First-principles data

When β-AgI [P63mc] (at 2 GPa) is calculated with DFT (PBEsol), the lattice constant a is 4.476 Å, the lattice constant c is 7.340 Å, the density is 6.121 g/cm³, the mean distance to the nearest neighbour is 2.744 Å, the shortest distance from Ag to its first shell of neighbours is 2.744 Å and the longest distance from Ag to its first shell of neighbours is 2.745 Å. Experimentally, AgI (hexagonal, P63mc) at ambient pressure has a = 4.58, c = 7.49 Å (X-ray diffraction). Experimentally, AgI (iodyrite, P63mc) at ambient pressure has a density of 5.68 g/cm³.
We ran DFT (PBEsol) on fluorite-type lutetium dihydride [Fm-3m] and found that its lattice constant a is 4.964 Å, its density is 9.612 g/cm³, its mean distance to the nearest neighbour is 2.149 Å and its mean distance from Lu to its 8 nearest neighbours is 2.149 Å. As measured, it has a = 5.033 Å (cubic fluorite-type, powder) and a density of 9.22 g/cm³ (fluorite).
We ran DFT (PBEsol) on silver indium telluride chalcopyrite and found that its lattice constant a is 6.431 Å, its lattice constant c is 12.77 Å, its density is 6.011 g/cm³, its mean distance to the nearest neighbour is 2.762 Å and its mean distance from In to its 4 nearest neighbours is 2.811 Å. In the lab, it shows a = 6.43, c = 12.59 Å (chalcopyrite) and a density of 6.12 g/cm³ (chalcopyrite, X-ray).
We ran DFT (PBEsol) on Nb2W2C3 [I4/mmm] and found that its lattice constant a is 4.339 Å, its lattice constant c is 8.752 Å, its density is 11.88 g/cm³ and its mean distance to the nearest neighbour is 2.126 Å.
We ran DFT (PBEsol) on PbF2 [Fm-3m] and found that its lattice constant a is 5.893 Å, its density is 7.959 g/cm³, its mean distance to the nearest neighbour is 2.552 Å and its mean distance from Pb to its 8 nearest neighbours is 2.552 Å. Experimentally, it has a = 5.954 Å (fluorite or antifluorite type) and a density of 7.75 g/cm³ (cubic).
When TiMo [P2_1/m] is calculated with DFT (PBEsol), the lattice constant a is 2.769 Å, the lattice constant b is 4.487 Å, the lattice constant c is 5.116 Å, the density is 7.697 g/cm³, the mean distance to the nearest neighbour is 2.628 Å and the β of the conventional cell is 102.5 °.
We ran DFT (PBEsol) on epsilon-zirconium dihydride [I4/mmm] (at 4 GPa) and found that its lattice constant a is 3.495 Å, its lattice constant c is 4.266 Å, its density is 5.942 g/cm³, its mean distance to the nearest neighbour is 2.047 Å, its shortest distance from H to its first shell of neighbours is 2.047 Å and its longest distance from H to its first shell of neighbours is 2.133 Å. In experiments on ZrH2 (I4/mmm) at ambient pressure, a = 3.506, c = 4.455 Å (diffraction). In experiments on ZrH2 (fct, I4/mmm) at ambient pressure, the density is 5.61 g/cm³.
We ran DFT (PBEsol) on rock-salt cadmium oxide (-0.75% biaxial strain in the (111) plane) and found that its lattice constant a is 4.680 Å, its density is 8.324 g/cm³, its mean distance to the nearest neighbour is 2.340 Å, its shortest distance from Cd to its first shell of neighbours is 2.340 Å, its longest distance from Cd to its first shell of neighbours is 2.340 Å and its strain normal to the (111) plane is 0.820 %. Measurements on unstrained CdO (Fm-3m) find a = 4.695 Å (298 K) and a density of 8.15 g/cm³ (293 K, crystalline).